PBEsol gives Hg₃S₂Se in I-4m2, No. 119 (remark: doubtful) a Hill-averaged shear modulus GH of 14.08 GPa, a VRH Young's modulus of 39.03 GPa, a single-crystal elastic constant C11 of 82.99 GPa, a single-crystal elastic constant C12 of 36.85 GPa, a single-crystal elastic constant C13 of 51.96 GPa and a single-crystal elastic constant C33 of 66.78 GPa.
PBE gives In₂Ga₂SeTe₃ in Fmm2, No. 42 (biaxial ε∥ = -1.2%, (001) plane) an a-axis lattice constant of 6.633 Å, a unit-cell parameter b of 11.82 Å, a c-axis lattice parameter of 12.17 Å, a theoretical density of 5.784 g/cm³, a mean distance to the closest neighbouring atom of 2.757 Å and a shortest Ga–neighbor distance in the first coordination shell of 2.463 Å.
PET-OMat-S (machine-learned potential) predicts that PdAgCuIn in P3m1, No. 156 has a heat of formation of 0.00 eV/atom.
PBE gives Li₂Co₃TaO₈ in R-3m, No. 166 (remark: doubtful: it includes the strain energy of another functional's geometry) a heat of formation of -1.75 eV/atom.
SevenNet-0 (machine-learned potential) predicts that Ga₃AlO₆ in Cm, No. 8 (pressurized to 4 GPa) has a mean atomic volume of 10.4 Å³ per atom.
r2SCAN gives Mg2VP2O9 in I4cm a computed lowest unoccupied minus highest occupied band energy on the Brillouin-zone sampling grid (can exceed the band gap, 0 if smaller than 0.1 eV) of 2.07 eV.
PBEsol gives Ti₂CN in R-3m, No. 166 a mean atomic volume of 9.6 Å³ per atom.
optB86b-vdW predicts that NbTi₃O₈ in P6₃mc, No. 186 (remark: doubtful: it includes the strain energy of another functional's geometry) has a heat of formation of -3.01 eV/atom.
LAK gives Nb₃RuCN₂ in I4mm, No. 107 (pressurized to 4 GPa) a computed bandgap of 0.00 eV.
PBE gives RhAl3 in Pm-3m (remark: without LO-TO splitting) an ω_max(Γ) of 348 1/cm.
PBEsol gives GaInAsN in Pmm2, No. 25 an electronic DOS in a window of about ±0.2 eV centered on the Fermi energy of 0.242 states/eV per atom and an average band velocity magnitude at EF of 5.523 10⁵ m/s.
PBE gives Ca₂HfMnBi₄ in P-4m2, No. 115 an electronic DOS in a window of about ±0.2 eV centered on the Fermi energy of 0.495 states/eV per atom, a spin polarisation of the electronic states near the Fermi level of -57.96 % and a maximum site-projected spin moment of 3.488 μ_B.
r2SCAN predicts that Fe₂Te₃O₈ in C2/c, No. 15 has a maximum site-projected spin moment of 3.640 μ_B.
PBE+D3 predicts that rocksalt AlN (+2% axial strain in the [111] direction) has an E_strain of 6.711 meV/atom and a uniaxial stress σ (positive in tension) of 13.25 GPa.
PBEsol predicts that In₆GaTe₆Se in R3m, No. 160 (biaxial ε∥ = +1%, (0001) plane) has an εzz (z normal to the (0001) plane) of -1.189 %.
r2SCAN gives TiOCl in Pmmn (-1.5% biaxial strain in the (001) plane) an electronic DOS in a window of about ±0.2 eV centered on the Fermi energy of 0.503 states/eV per atom.
PBE gives FePb₂TaO₆ in Fm-3m, No. 225 (uniaxial ε_[001] = -3%, ε⊥ = 0) (remark: not the ground state) a maximum site-projected spin moment of 3.984 μ_B, an E_strain of 10.32 meV/atom and a uniaxial stress σ (positive in tension) of -8.268 GPa. As measured, unstrained FePb2TaO6 (alloy, R3m) has an ordered moment of 3.08 μB (for Fe, 10 K, neutron powder diffraction).
GFN1-xTB (tight binding) gives SnGe in P6₃/mmc, No. 194 (remark: doubtful: it relaxed to a cell whose proportions differ from the given one's by over 8%; without LO-TO splitting) an ω_max(Γ) of 198 1/cm.
LDA predicts that MoTaCSi in R3m has a mean atomic volume of 13.1 Å³ per atom.
PBEsol gives ZrNb₂N₃ in Immm, No. 71 (biaxial ε∥ = -2%, (001) plane) a mean atomic volume of 10.7 Å³ per atom.
PBE predicts that hexagonal HfB₂ has a bulk modulus B0 of 251 GPa. Experimentally, HfB2 (P6/mmm) has a bulk modulus of 282 GPa (powder, radial X-ray diffraction under pressure).
PET-OMAD-S (machine-learned potential) predicts that CdZnO₂ in P-4m2, No. 115 has a mean atomic volume of 13.8 Å³ per atom.
PBE+D3 gives trigonal Te in P3121 a single-crystal elastic constant C44 of 38.79 GPa and a ν (Hill average) of 0.226. When it is measured, the C44 is 32.7 GPa (trigonal, single crystal, 298 K) and the Poisson's ratio is 0.33 (hexagonal).
rVV10 predicts that SnWS₄ in P-6m2, No. 187 (remark: without LO-TO splitting) has an ω_max(Γ) of 387 1/cm.